Calculations on Sc2Rh3Sn (space group P-3m1) with r²SCAN+rVV10 yield an average volume per atom of 16.3 Å3/atom.
Calculations on CsScSe2 (space group #166) with r²SCAN+rVV10 yield an average volume per atom of 28.7 Å3/atom.
Calculations on ordered AgTe1.5S0.5 (space group #14) with HSE06 yield an average volume per atom of 32.0 Å3/atom.
With r²SCAN+rVV10, we obtain for CsSmCdTe3 (space group Cmcm) an average volume per atom of 37.7 Å3/atom. In the lab, it shows a volume of 37.87 Å³/atom (293 K, diffraction).
Calculations on Co2CuSnGe (space group #187) with r²SCAN+rVV10 yield an average volume per atom of 14.2 Å3/atom.
Calculations on Zr4NbC5 (space group C2/m) with r2SCAN yield an average volume per atom of 12.7 Å3/atom.
With r2SCAN, we obtain for C49 HfSi2 (space group #63) an average volume per atom of 16.2 Å3/atom. In experiments on it, the volume is 16.23 Å³/atom (diffraction).
With r2SCAN, we obtain for Ag2CdGeTe2Se2 (space group C2) an average volume per atom of 29.3 Å3/atom.
With r²SCANh, we obtain for Ag12BiAl11Se12S12 (space group P1) an average volume per atom of 23.3 Å3/atom.
With r²SCAN+U, we obtain for ZnMnSi2O6 (space group #15) an average volume per atom of 11.5 Å3/atom.
With HSE06, we obtain for La8InAl7O24 (space group Pm-3m) an average volume per atom of 11.2 Å3/atom.
Calculations on Sr7Bi16HgO48 (space group #162) with HSE06 yield an average volume per atom of 15.8 Å3/atom.
With r2SCAN, we obtain for ScMnGe (space group #189) an average volume per atom of 17.3 Å3/atom.
Calculations on Pd8B (space group #225) (no spin) with r2SCAN yield an average volume per atom of 14.3 Å3/atom.
With r2SCAN, we obtain for KAsO2NH (space group #148) an average volume per atom of 14.4 Å3/atom.
With r2SCAN, we obtain for Ti3NbAl2C2 (space group #156) an average volume per atom of 14.0 Å3/atom.